Within r²SCAN, NaBeSb (No. 194) is found to have a density of 3.674 g/cm³, a mean distance to the nearest neighbour of 2.714 Å, a lattice constant a of 4.159 Å, a lattice constant c of 9.277 Å and a mean distance from the Sb site to its 3 nearest neighbours of 2.401 Å. Measurements on it find a density of 3.71 g/cm³ (Ni2In type, directly measured density) and a = 4.144, c = 9.32 Å (diffraction).
TaMo2CN2 (Cm) was studied in r²SCAN, where its density equals 10.97 g/cm³, its mean distance to the nearest neighbour equals 2.183 Å, its lattice constant a equals 7.618 Å, its lattice constant b equals 2.914 Å, its lattice constant c equals 5.766 Å and its β of the conventional cell equals 102.5 °.
Nb$_2$MoO$_8$ (No. 35) was studied in r²SCAN, where its density equals 4.415 g/cm³, its mean distance to the nearest neighbour equals 1.839 Å, its lattice constant a equals 3.776 Å, its lattice constant b equals 20.59 Å and its mean distance from the Nb site to its 5 nearest neighbours equals 1.964 Å.
Within r²SCAN, Lu$_2$AuZn (No. 6) is found to have a density of 11.70 g/cm³, a mean distance to the nearest neighbour of 2.884 Å, a lattice constant a of 3.603 Å, a lattice constant b of 4.534 Å, a lattice constant c of 5.463 Å and a β of the conventional cell of 103.2 °.
InSi (Cmcm) was studied in r²SCAN, where its density equals 5.354 g/cm³, its mean distance to the nearest neighbour equals 2.590 Å, its lattice constant a equals 5.433 Å, its lattice constant b equals 8.706 Å, its lattice constant c equals 3.749 Å and its mean distance from the In site to its 6 nearest neighbours equals 3.008 Å.
Within r²SCAN, PbZn$_3$Se$_2$Te$_2$ (No. 38) is found to have a density of 6.013 g/cm³, a mean distance to the nearest neighbour of 2.571 Å, a lattice constant a of 4.199 Å, a lattice constant b of 9.627 Å, a lattice constant c of 11.15 Å and a mean distance from the Zn site to its 4 nearest neighbours of 2.606 Å.
Within PBEsol, Hf$_3$TaCN$_3$ (No. 25) is found to have a density of 14.11 g/cm³, a mean distance to the nearest neighbour of 2.225 Å, a lattice constant a of 3.176 Å, a lattice constant b of 4.490 Å, a lattice constant c of 6.358 Å and a mean distance from the Ta site to its 6 nearest neighbours of 2.238 Å.
MgCdZnTeSe$_2$ (No. 5) was studied in r²SCAN, where its density equals 4.839 g/cm³, its mean distance to the nearest neighbour equals 2.574 Å, its lattice constant a equals 6.050 Å, its lattice constant b equals 18.26 Å, its lattice constant c equals 6.060 Å and its β of the conventional cell equals 90.08 °.
Within r²SCAN, La$_3$SeS$_2$ (No. 164) is found to have a density of 5.849 g/cm³, a mean distance to the nearest neighbour of 2.959 Å, a lattice constant a of 4.215 Å, a lattice constant c of 10.33 Å and a mean distance from the La site to its 6 nearest neighbours of 2.982 Å.
Within PBEsol, K$_2$Mg$_2$AsSb (No. 99) is found to have a density of 3.102 g/cm³, a mean distance to the nearest neighbour of 3.029 Å, a lattice constant a of 4.654 Å, a lattice constant c of 7.997 Å and a mean distance from the K site to its 13 nearest neighbours of 3.727 Å.
Sr$_3$CaAu$_4$As$_4$ (No. 12) was studied in r²SCAN, where its density equals 7.955 g/cm³, its mean distance to the nearest neighbour equals 2.811 Å, its lattice constant a equals 18.47 Å, its lattice constant b equals 4.472 Å, its lattice constant c equals 7.736 Å and its β of the conventional cell equals 114.7 °.
Within HSE06, Cd$_3$In$_2$O$_6$ (No. 160) is found to have a density of 6.703 g/cm³, a mean distance to the nearest neighbour of 2.161 Å, a lattice constant a of 3.549 Å, a lattice constant c of 45.18 Å and a mean distance from the Cd site to its 4 nearest neighbours of 2.183 Å.
Within r²SCAN, BaCdAl (No. 139) is found to have a density of 4.879 g/cm³, a mean distance to the nearest neighbour of 3.064 Å, a lattice constant a of 4.670 Å, a lattice constant c of 17.27 Å and a mean distance from the Cd site to its 4 nearest neighbours of 2.833 Å.
TaRh (No. 63) was studied in PBEsol, where its density equals 14.96 g/cm³, its mean distance to the nearest neighbour equals 2.578 Å, its lattice constant a equals 2.857 Å, its lattice constant b equals 9.928 Å, its lattice constant c equals 4.443 Å and its shortest distance from Rh to another atom equals 2.578 Å.
ZrSe2 (C2/m) was studied in r²SCAN, where its density equals 5.265 g/cm³, its mean distance to the nearest neighbour equals 2.660 Å, its lattice constant a equals 19.87 Å, its lattice constant b equals 3.830 Å, its lattice constant c equals 6.197 Å and its β of the conventional cell equals 90.88 °. When ZrSe2 (P-3m1) is measured, the density is 5.47 g/cm³.
TaNb$_6$Zn (No. 200) was studied in r²SCAN, where its density equals 9.398 g/cm³, its mean distance to the nearest neighbour equals 2.676 Å, its lattice constant a equals 5.217 Å and its mean distance from the Zn site to its 12 nearest neighbours equals 2.919 Å.
Within r²SCAN, In$_3$AlN$_2$P$_2$ (No. 38) is found to have a density of 5.107 g/cm³, a mean distance to the nearest neighbour of 2.193 Å, a lattice constant a of 3.699 Å, a lattice constant b of 7.654 Å, a lattice constant c of 10.60 Å and a mean distance from In to its 4 nearest neighbours of 2.351 Å.
Within PBEsol, HfTaPt$_4$ (No. 47) is found to have a density of 19.28 g/cm³, a mean distance to the nearest neighbour of 2.745 Å, a lattice constant a of 3.384 Å, a lattice constant b of 3.405 Å, a lattice constant c of 8.519 Å and a mean distance from the Ta site to its 12 nearest neighbours of 2.874 Å.
V3Cr2W7 (Immm) was studied in r²SCAN, where its density equals 14.80 g/cm³, its mean distance to the nearest neighbour equals 2.628 Å, its lattice constant a equals 4.339 Å, its lattice constant b equals 6.142 Å, its lattice constant c equals 13.00 Å and its mean distance from W to its 8 nearest neighbours equals 2.661 Å.
Cs2SeI4 (I4/mmm) was studied in r²SCAN, where its density equals 3.826 g/cm³, its mean distance to the nearest neighbour equals 3.155 Å, its lattice constant a equals 8.457 Å, its lattice constant c equals 10.35 Å and its mean distance from the Cs site to its 8 nearest neighbours equals 3.956 Å.
CsCl-type LuHg (No. 221) was studied in PBEsol, where its density equals 13.45 g/cm³, its mean distance to the nearest neighbour equals 3.111 Å, its lattice constant a equals 3.592 Å and its mean distance from the Lu site to its 8 nearest neighbours equals 3.111 Å. Measurements on LuHg (Pm-3m) find a = 3.607 Å (diffraction).
Within r²SCAN, Y$_6$InBiCO (No. 216) is found to have a density of 6.461 g/cm³, a mean distance to the nearest neighbour of 2.612 Å, a lattice constant a of 9.691 Å, a mean distance from O to its 6 nearest neighbours of 2.441 Å and a mean distance from C to its 6 nearest neighbours of 2.404 Å.
MgSnO$_3$ (magnesium metastannate) (No. 74) was studied in r²SCAN, where its density equals 5.591 g/cm³, its mean distance to the nearest neighbour equals 2.016 Å, its lattice constant a equals 5.582 Å, its lattice constant b equals 7.813 Å, its lattice constant c equals 5.203 Å and its mean distance from Mg to its 5 nearest neighbours equals 2.125 Å.
Ti$_4$ZrS$_5$Se$_5$ (No. 156) was studied in r2SCAN+D3(BJ), where its density equals 4.379 g/cm³, its mean distance to the nearest neighbour equals 2.498 Å, its lattice constant a equals 3.526 Å, its lattice constant c equals 29.50 Å and its mean distance from the Ti site to its 6 nearest neighbours equals 2.495 Å.
La$_2$PdIrAl$_4$ (No. 38) was studied in r²SCAN, where its density equals 6.679 g/cm³, its mean distance to the nearest neighbour equals 2.673 Å, its lattice constant a equals 7.167 Å, its lattice constant b equals 4.224 Å, its lattice constant c equals 11.24 Å and its mean distance from the Al site to its 12 nearest neighbours equals 3.109 Å.
Within r²SCAN, LaMgPd$_2$Zn (No. 119) is found to have a density of 7.239 g/cm³, a mean distance to the nearest neighbour of 2.753 Å, a lattice constant a of 4.073 Å, a lattice constant c of 12.21 Å and a mean distance from the La site to its 16 nearest neighbours of 3.428 Å.
Within HSE06, CdBe$_3$Se$_3$Te (No. 160) is found to have a density of 4.950 g/cm³, a mean distance to the nearest neighbour of 2.343 Å, a lattice constant a of 7.836 Å, a lattice constant c of 9.537 Å and a mean distance from the Be site to its 4 nearest neighbours of 2.335 Å.
Within r²SCAN, Ti$_3$In (No. 139) is found to have a density of 5.961 g/cm³, a mean distance to the nearest neighbour of 2.865 Å, a lattice constant a of 4.052 Å, a lattice constant c of 8.771 Å and a shortest distance from In to another atom of 2.865 Å.
Within r²SCAN, Mg2TiO4 (C2/m) is found to have a density of 3.287 g/cm³, a mean distance to the nearest neighbour of 1.941 Å, a lattice constant a of 10.91 Å, a lattice constant b of 3.148 Å, a lattice constant c of 4.981 Å and a β of the conventional cell of 108.5 °. In the lab, Mg2TiO4 (Fd-3m) shows a density of 3.52 g/cm³ (single crystal, synthetic octahedral crystals, specific gravity).
WNbS$_3$Te (No. 156) was studied in r2SCAN+D3(BJ), where its density equals 6.830 g/cm³, its mean distance to the nearest neighbour equals 2.493 Å, its lattice constant a equals 3.343 Å, its lattice constant c equals 12.57 Å and its mean distance from the Nb site to its 6 nearest neighbours equals 2.473 Å.
Y$_3$HfN$_4$ (No. 65) was studied in r²SCAN, where its density equals 7.600 g/cm³, its mean distance to the nearest neighbour equals 2.344 Å, its lattice constant a equals 6.789 Å, its lattice constant b equals 9.565 Å, its lattice constant c equals 3.373 Å and its mean distance from the Hf site to its 6 nearest neighbours equals 2.304 Å.
BaMg$_2$Sb$_2$ (No. 139) was studied in r²SCAN, where its density equals 4.603 g/cm³, its mean distance to the nearest neighbour equals 3.056 Å, its lattice constant a equals 4.576 Å, its lattice constant c equals 14.80 Å and its mean distance from the Sb site to its 4 nearest neighbours equals 2.874 Å. Experiment gives BaMg2Sb2 (Al2CaSi2 type, P-3m1) a density of 4.47 g/cm³ (X-ray density).